Simulation summary

Within optB86b-vdW+SOC, the manganese germanide Mn5Ge3 in Im-3m is found to have a DOS within ~0.4 eV of E_F of 0.996 states/eV per atom, a maximum local spin moment of 2.095 μB and a magnitude of the largest atomic orbital magnetic moment of 0.024 μB. Experimentally, Mn5Ge3 (hexagonal D8_8 Mn5Si3-type, P63/mcm) has an ordered moment of 2.6 μB (for Mn, magnetometry). Within r2SCAN, a substitutional Ti impurity at the Co site in delafossite PdCoO2 (1-in-7 replacement) (remark: doubtful) is found to have a DOS within ~0.4 eV of E_F of 0.332 states/eV per atom. A neutral missing Al atom in hafnium aluminum nitride Hf5Al2N3 in R-3m (40-site supercell) was studied in PBEsol, where its DOS within ~0.4 eV of E_F equals 0.437 states/eV per atom. A substitutional Zr impurity at the Hf site in hafnium molybdenum nitride HfMoN in P4/nmm (12.5% Zr-doped) was studied in HISS, where its DOS within ~0.4 eV of E_F equals 0.276 states/eV per atom.